First-principles data

Mg2CdTe3 (space group I-4m2) was studied in r²SCAN with spin-orbit coupling, where its E_inv (r2SCAN, negative for inverted bands) equals 2.12 eV.

hafnium carbodiimide (space group Pbcn) was studied in DFT-r2SCAN, where its E_form equals -0.63 eV atom⁻¹.

Within r²SCAN+D4, gallium monosulfide (space group R3m) is found to have a r2SCAN-BTE κl ∥ a at 300 K of 40.69 W m-1 K-1, a phonon thermal conductivity along b at 300 K from r²SCAN Boltzmann transport calculations of 40.69 W m-1 K-1, a c-axis lattice thermal conductivity at 300 K from the Boltzmann transport equation with r2SCAN of 2.43 W m-1 K-1, a four-phonon contribution to the total scattering rate of heat-carrying phonons at 300 K (BTE, r2SCAN) of 10.7 %, a MFP below which phonons contribute 50% of κ_lat at 300 K (r²SCAN, BTE) of 125.9 nm and an average lattice thermal conductivity κL at 300 K without isotope scattering (Boltzmann transport equation, r2SCAN) of 30.08 W m-1 K-1. Experimentally, GaS (P63/mmc) has a thermal conductivity of 10 W/(m K) (single crystal, in the basal plane, 295 K, steady-state heat flow).

Within DFT-HSE06, GaVF6 (space group R-3) is found to have a MFP below which phonons contribute 50% of κ_lat at 300 K (HSE06, BTE) of 12.1 nm and a relative contribution of four-phonon processes to the scattering of heat-carrying modes at 300 K, from the Boltzmann transport equation with HSE06 of 10.8 %.